DFT results

r²SCAN+D3(BJ) gives N (P63/mmc) (+3% uniaxial strain along [11-20]) a calculated smallest direct gap of 7.440 eV. Measurements on N2 (Pa-3) find an optical gap of 8.5 eV (film, 6 K, VUV absorption).
r2SCAN predicts that WGe5C6 (C222) (remark: without LO-TO splitting) has a highest zone-center phonon of 770 cm-1.
PBEsol gives In6N4PAs (P3m1) a bulk modulus of 95 GPa.
mBJ gives Al3AsSb2 (Imm2) a calculated band gap of 1.64 eV.
LDA gives Ge3SeTe2 (P3m1) (+2.4% biaxial strain in the (0001) plane) a lowest optical phonon at the zone centre (negative if imaginary) of 31.40 cm⁻¹.
HSE06 predicts that Ni5Ge (Cmmm) has a magnetic moment of 0.59 μB/atom.
r2SCAN predicts that Mg2Hf2AsP3 (Pm) has a mean distance from As to its 6 nearest neighbours of 2.709 Å and a mean distance from P to its 6 nearest neighbours of 2.667 Å.
SevenNet-l3i5 (machine-learned potential) gives TaNbCo3Cu (R3m) a bulk modulus of 215 GPa.
PET-OMat-S (machine-learned potential) gives Nb4GaGeC2 (P-6m2) a shear modulus (Hill average) of 106.2 GPa, a Young's modulus (Hill average) of 267.2 GPa, an elastic constant C11 of 302.9 GPa, an elastic constant C12 of 104.0 GPa, an elastic constant C13 of 139.3 GPa and an elastic constant C33 of 287.5 GPa.
r2SCAN predicts that BaAg2SnS4 (I222) (-3.6% uniaxial strain along [010]) has a volume of 25.1 Å³/atom. Experimentally, unstrained BaAg2SnS4 (I222) has a volume of 24.78 Å³/atom (diffraction).
MACE-MPA-0 (machine-learned potential) gives Mg6PtIn2 (P-62m) an elastic constant C44 of 19.70 GPa, a Poisson's ratio (Hill average) of 0.305, a longitudinal speed of sound in a polycrystal of 3.665 km/s, a transverse speed of sound in a polycrystal of 1.940 km/s and an elastic Debye temperature of 231.2 K.
LDA predicts that Ba3Sr (Pm-3m) has a density of states within about 0.2 eV of the Fermi level of 1.683 states/eV per atom and a mean Fermi velocity of 2.605 10⁵ m/s.
r2SCAN gives BaPdZn2 (R3m) a resistivity times mean free path, ρλ (in the basal plane) of 11.45 10⁻¹⁶ Ω m² and a resistivity times mean free path, ρλ (along c) of 22.25 10⁻¹⁶ Ω m².
HSE06 predicts that Ta2PtAl3 (P63/mmc) (on the lattice of Ta2NiAl3) has a density of states within about 0.4 eV of the Fermi level of 0.269 states/eV per atom.
HSE06 predicts that BaAs2N (C2/m) (remark: doubtful) has a calculated smallest direct gap of 0.450 eV.
PBEsol predicts that ScAgPdIn (I-4m2) (on the lattice of ScIrPdIn) (remark: without LO-TO splitting) has a highest zone-center phonon of 252 cm-1.